Calculated properties

With r2SCAN, we obtain for Zr9Ru in P4/m a volume of 22.0 Å³/atom. With r2SCAN, we obtain for Sn2GeAs2 in R-3m a root-mean-square Fermi velocity of 9.55 10⁵ m/s, a plasma frequency along a of 4.92 eV, a plasma frequency along b of 4.92 eV and a plasma frequency along c of 5.93 eV. With HSE06, we obtain for Ag2HgCl4 in Cmmm a computed least direct gap of 2.21 eV. Measurements on DyCoO3 (Pnma) find a volume of 10.35 Å³/atom (diffraction). Calculations on DyCoO3 (dysprosium cobaltate) in Pnma with r2SCAN+U yield a volume of 10.2 Å³/atom. With an optimally tuned hybrid (PBE-based, with a spin-orbit correction), we obtain for PdIBr in P212121 a computed excess of the least direct gap over the band gap, by the optimally tuned hybrid of 0.03 eV. In experiments on the (110) surface of InAs (F-43m), the ionisation energy is 5.31 eV (single crystal, (110) face, 2.5e+15 carriers per cm³, 300 K, photoelectric emission). Calculations on the (110) surface of zinc-blende indium monoarsenide in F-43m with r2SCAN+rVV10 yield an ionization energy of 5.10 eV. With r2SCAN+D4, we obtain for GaSiS in R-3m (temperature: 300) a lattice thermal conductivity in its best direction at 300 K by the Boltzmann equation in r2SCAN of 34.90 W/(m K), a mean lattice thermal conductivity with one isotope of each element at 300 K by the Boltzmann equation in r2SCAN of 26.21 W/(m K), a share of the heat-carrying phonons' scattering that is by four-phonon collisions at 300 K by the Boltzmann equation in r2SCAN of 12.0 %, a free path beyond which half of the heat is carried at 300 K by the Boltzmann equation in r2SCAN of 87.5 nm, a lattice thermal conductivity along a at 300 K by the Boltzmann equation in r2SCAN of 34.90 W/(m K) and a lattice thermal conductivity along b at 300 K by the Boltzmann equation in r2SCAN of 34.90 W/(m K). Calculations on As2Te2Se in R-3m with rev-vdW-DF2 yield a volume of 26.7 Å³/atom. Calculations on CaGd2ThAs4 in Cmmm with r2SCAN+rVV10 yield a computed band gap of 0.00 eV. With r2SCAN, we obtain for LiCuAl7O14H5 in R3m a density of 3.62 g/cm³, an energy above competing phases of 25 meV/atom and a cohesive energy of 5.44 eV/atom. With r2SCAN's bands fitted to HSE06's (with spin-orbit coupling), we obtain for PdBr2 (palladium dibromide) in R-3 a band gap of the bands used, in HSE06 with spin-orbit coupling of 2.27 eV. With AMSET without the carriers' screening of phonons (r2SCAN's bands fitted to HSE06's, with spin-orbit coupling), we obtain for MgZnAsI in P-3m1 (temperature: 900, bands: hse06, carriers: holes, doping: 19) a Seebeck coefficient with 10¹⁹ holes per cm³ at 900 K by AMSET of 409 μV/K, a peak power factor with holes at 900 K by AMSET of 7.3 μW/(cm K²), a peak power factor with holes at 900 K by AMSET along the best axis of 10.9 μW/(cm K²), a ratio of the best axis's peak power factor with holes at 900 K by AMSET to the worst axis's at that doping of 124.9 and a peak figure of merit with holes at 900 K for an assumed lattice of 0.44. Calculations on Be2GaF7 in R-3 with DD-RSH-CAM with spin-orbit coupling yield a computed excess of the least direct gap over the band gap by DD-RSH-CAM of 0.18 eV. With G0W0 from r2SCAN, with spin-orbit coupling where it matters, at 300 K, we obtain for ScGeSe3 in R-3 (start: r²SCAN, carriers: holes) a density-of-states mass of the holes by G0W0 of 2.29 mₑ. With r2SCAN, we obtain for K2Sn2Se3 in I2_13 a computed least direct gap of 1.27 eV. With r2SCAN+rVV10, we obtain for Mg6Be24Se25S5 in P-4m2 a net moment of 0.00 μB/atom. Calculations on Mg4ZnS5 in R3m with HSE06 yield a volume of 22.2 Å³/atom. Calculations on the (101) surface of marcasite-type iron diselenide in Pnnm (spin-restricted) with r2SCAN yield an ionization energy of 4.96 eV. Calculations on MgZnSb4 in Pc (temperature: 900, bands: hse06, carriers: holes, doping: 19) with perturbation theory (r2SCAN) yield an electronic permittivity, as AMSET was given it of 11.0. Calculations on LaGaN2 in Pbca with r2SCAN yield a volume of 14.7 Å³/atom. With r2SCAN, for the best-conducting or the mean polarisation, we obtain for AuInGa in R-3m an energy of the lowest plasmon for the best-conducting or the mean polarisation of 10.97 eV. Calculations on VSe (vanadium(II) selenide) in P6_3/mmc with r2SCAN yield a free path beyond which half of the heat is carried at 300 K by the Boltzmann equation in r2SCAN of 24.0 nm, a share of the heat-carrying phonons' scattering that is by four-phonon collisions at 300 K by the Boltzmann equation in r2SCAN of 10.5 % and a rise in the lattice thermal conductivity in r2SCAN at 300 K with one isotope of each element of 6.1 %. Calculations on MoB2S4 in R3m with r2SCAN+rVV10 yield a shear modulus of 44 GPa and a Young's modulus of 106 GPa. Calculations on Sc3CS2 in C2/m with r2SCAN yield a net moment of 0.00 μB/atom. Calculations on the (10-13) surface of TmGeO in P-3m1 with r2SCAN yield a surface energy of 1.01 J/m2. When MoN (phase not stated) is measured, the formation enthalpy is -17 kcal/mol. With r2SCAN, we obtain for δ3-molybdenum mononitride an energy of formation of -0.52 eV/atom. Calculations on the (021) surface of MgNbB4 in Pmmm with r2SCAN yield a work function of 4.30 eV. With r2SCAN, we obtain for RuP4 in C2/c a shear modulus of 114 GPa and a Young's modulus of 276 GPa. Calculations on ZnGa2SnN4 in P-42m with r2SCAN yield a density of 6.37 g/cm³, an energy above competing phases of 24 meV/atom and a cohesive energy of 4.04 eV/atom. Calculations on Na4In3AlTe8 in P-4 (gap: HSE06) with r2SCAN+rVV10 with the gap of HSE06, with independent particles yield a thickness for an optical density of 3 at 193 nm of 53 nm, a film's refractive index n at 193 nm of 1.80 and a film's extinction coefficient k at 193 nm of 2.02. Calculations on MoBO3 in P63/m with Boltzmann equation in r2SCAN+U (remark: without scattering by spins) yield a ratio of the best direction's lattice thermal conductivity to the worst's at 300 K by the Boltzmann equation in r2SCAN+U of 1.64, a lattice thermal conductivity in r2SCAN+U at 300 K in the worst direction of 22.9 W/(m K) and a mean lattice thermal conductivity at 300 K by the Boltzmann equation in r2SCAN+U of 27.75 W/(m K). With HSE06, we obtain for CuGeAsS in R3m a static permittivity of 12.7.